{"compound": "AgBaSi", "system": "(112̄0)-oriented film, ~11 Å thick, indexed on the ordered crystal's axes, outermost Ag replaced by Au", "method": "r2SCAN", "mean density of states in a window of roughly ±0.2 eV centred on E_F [states/eV per atom]": 0.838}
{"compound": "orthorhombic CrLaS₃", "space_group": "Pnma, no. 62", "system": "(010) slab, film 3.8 angstroms in thickness", "method": "r2SCAN", "valence band maximum below the vacuum level [eV]": 5.27}
{"compound": "tetragonal Ni₄TaP₂", "space_group": "P4₂/mnm, no. 136", "system": "(001) slab, film 7.0 angstroms in thickness", "method": "PBEsol", "work function φ [eV]": 4.85}
{"compound": "monoclinic Ga₄P₃As", "space_group": "Cc, no. 9", "system": "neutral H in an interstitial position (Hᵢ), pure-element reservoirs, 32-atom supercell", "method": "r2SCAN", "formation energy E_f [eV]": 2.12}
{"compound": "monoclinic Zn₂SiF₈", "space_group": "C2/m, no. 12", "system": "(001) slab, film 8.5 angstroms in thickness", "method": "HISS", "calculated energy band gap [eV]": 8.30}
{"compound": "trigonal Ga₃PdCa₃Ge₂", "space_group": "P31m, no. 157", "system": "neutral Pd-on-Ge antisite defect (PdGe), supercell of 54 atoms", "method": "optB88-vdW", "mean density of states in a window of roughly ±0.4 eV centred on E_F [states/eV per atom]": 0.358}
{"compound": "monoclinic NiLa₂", "space_group": "C2/m, no. 12", "method": "PBEsol", "mean density of states in a window of roughly ±0.4 eV centred on E_F [states/eV per atom]": 1.185}
{"compound": "orthorhombic BiLuO₃", "space_group": "Pnma, no. 62", "system": "Sb on the Bi site (SbBi), 12.5% Sb doping", "method": "HSE06", "calculated largest E_g near the Fermi energy [eV]": 3.926, "calculated E_LUMO − E_HOMO [eV]": 3.926}
{"compound": "tetragonal BiZnSrF", "space_group": "P4/nmm, no. 129", "system": "S on the Bi site (SBi), substituted fraction x = 1/8", "method": "r2SCAN+D3(BJ)-ATM+SOC", "remark": "doubtful", "substitution energy [eV]": -0.96}
{"compound": "orthorhombic YBO₂Se", "space_group": "Cmc2₁, no. 36", "system": "(100) slab, film 8.4 angstroms in thickness", "method": "HSE06", "calculated energy band gap [eV]": 3.56, "experiment": "bulk YBO2Se (Cmc21): band gap = 3.45 eV (optical)"}
{"compound": "orthorhombic Pb₂SnFe₂V", "space_group": "Amm2, no. 38", "method": "PBEsol", "calculated energy band gap [eV]": 0.00}
{"compound": "Zr3TiSe8", "space_group": "R-3m", "method": "rev-vdW-DF2", "remark": "doubtful: it includes the strain energy of another functional's geometry", "formation energy [eV/atom]": -1.28}
{"compound": "trigonal Zn₂CdS₃", "space_group": "P31m, no. 157", "system": "(101̄0) slab, film 5.8 angstroms in thickness", "method": "r2SCAN+D3(BJ)-ATM", "valence band maximum below the vacuum level [eV]": 6.20}
{"compound": "trigonal Ti₄Si₂CN", "space_group": "P3̄m1, no. 164", "system": "neutral vacant Ti site (VTi) (next to 3 N), pure-element reservoirs, 32-atom supercell", "method": "HSE06", "remark": "doubtful: it includes the strain energy of another functional's geometry", "formation energy E_f [eV]": 3.21}
{"compound": "moganite (SiO2)", "space_group": "C2/c", "system": "Br substituting for O (site 1 of 3), 1 in 24", "method": "PBEsol", "remark": "doubtful: the cell isn't fully relaxed", "total magnetic moment per cell [Bohr magnetons]": 1, "largest local magnetic moment (spin contribution) [Bohr magnetons]": 0.135}
{"compound": "ZrMnGe2", "space_group": "P4/nmm", "system": "Zn substituting for Mn, 1 in 8", "method": "PBEsol+DMFT", "remark": "doubtful: the result may owe much to the strain of another method's geometry", "maximum dynamically screened moment of a d shell in the paramagnetic state [Bohr magnetons]": 3.083, "instantaneous d-shell moment (maximum over sites) [Bohr magnetons]": 3.376}
{"compound": "triclinic AgNb₂F₁₂", "space_group": "P1̄, no. 2", "method": "r2SCAN-L", "remark": "doubtful: it includes the strain energy of another functional's geometry", "formation energy [eV/atom]": -2.80}
{"compound": "HfGe", "system": "(001) film, about 10 Å thick", "method": "MS-B86bl", "calculated energy band gap [eV]": 0.00}
{"compound": "monoclinic Al₂PtCo₂Mo₃", "space_group": "Pm, no. 6", "system": "neutral Mo-on-Pt antisite defect (MoPt), supercell of 32 atoms", "method": "PBEsol", "remark": "doubtful", "total magnetic moment per cell [Bohr magnetons]": 0.594}
{"compound": "tetragonal Al₄Ga₂P₃Sb₃", "space_group": "P4̄m2, no. 115", "system": "In on the Ga site (InGa), 25% In doping", "method": "r2SCAN", "calculated largest E_g near the Fermi energy [eV]": 0.678, "calculated E_LUMO − E_HOMO [eV]": 0.678}
{"compound": "hexagonal Zr₅Ge₃", "space_group": "P6₃/mcm, no. 193", "system": "Hf on the Zr site (HfZr) (15-fold site), substituted fraction x = 1/20", "method": "r2SCAN", "mean density of states in a window of roughly ±0.4 eV centred on E_F [states/eV per atom]": 0.493}
{"compound": "tetragonal CoFeTi₂Sb₂", "space_group": "P4̄m2, no. 115", "system": "W on the Ti site (WTi), substituted fraction x = 1/8", "method": "PBEsol+DMFT", "maximum dynamically screened moment of a d shell in the paramagnetic state [Bohr magnetons]": 0.464, "instantaneous d-shell moment (maximum over sites) [Bohr magnetons]": 1.722}
{"compound": "rhombohedral HgNa₂K₂As₂", "space_group": "R3̄m, no. 166", "system": "(112̄0) slab, film 10.6 angstroms in thickness", "method": "LDA", "conduction band minimum below the vacuum level [eV]": 2.92}
{"compound": "orthorhombic Al₂BP₃", "space_group": "Imm2, no. 44", "system": "(100) slab, film 3.6 angstroms in thickness", "method": "HSE12s", "calculated energy band gap [eV]": 2.65}
{"compound": "orthorhombic IrGe", "space_group": "Pnma, no. 62", "system": "(100) slab, film 13.9 angstroms in thickness", "method": "HISS+SOC", "mean density of states in a window of roughly ±0.2 eV centred on E_F [states/eV per atom]": 0.361}
{"compound": "monoclinic AlLaSe₃", "space_group": "C2/m, no. 12", "system": "As on the Se site (AsSe) (next to 2 Al), substituted fraction x = 1/18", "method": "r2SCAN+D3(BJ)", "total magnetic moment per cell [Bohr magnetons]": 1, "largest local magnetic moment (spin contribution) [Bohr magnetons]": 0.310}
{"compound": "Ba2SrZn2Ga2", "space_group": "R-3m", "method": "r2SCAN", "lattice parameter along the a axis [Å]": 4.511, "unit cell dimension c [Å]": 40.40, "ρ_calc [g/cc]": 4.425, "average nearest-neighbour interatomic distance [Å]": 2.943, "smallest interatomic separation [Å]": 2.607}
{"compound": "monoclinic Zr₆C₃O₂", "space_group": "C2/m, no. 12", "system": "(110) slab, film 4.7 angstroms in thickness", "method": "r2SCAN", "surface energy σ [J/m^2]": 2.46}
{"compound": "MgAgCuIn", "space_group": "F-43m", "system": "(110) surface, 9.2 Å film", "method": "LDA", "remark": "doubtful: the cells may differ in a second way, such as a distortion that only some of them made, so their differences needn't come from the stated change", "work function φ [eV]": 4.38}
{"compound": "rutile TiO2", "space_group": "P42/mnm", "method": "PBE0", "bulk modulus [GPa]": 243, "experiment": "bulk modulus = 206 GPa (rutile)"}
{"compound": "cubic gallium mononitride", "system": "Co on the Ga site (CoGa), substituted fraction x = 1/16", "method": "HSE06", "calculated largest E_g near the Fermi energy [eV]": 1.649, "calculated E_LUMO − E_HOMO [eV]": 1.117, "total magnetic moment per cell [Bohr magnetons]": 4, "largest local magnetic moment (spin contribution) [Bohr magnetons]": 2.924, "experiment": "undoped GaN (zincblende, F-43m): band gap = 3.3 eV (0 K)"}
{"compound": "hexagonal CoPdGe", "space_group": "P6̄2m, no. 189", "method": "HSE06", "remark": "not the ground state", "mean density of states in a window of roughly ±0.4 eV centred on E_F [states/eV per atom]": 0.298, "spin polarisation of the electronic states near the Fermi level [%]": 2.15, "largest local magnetic moment (spin contribution) [Bohr magnetons]": 1.956}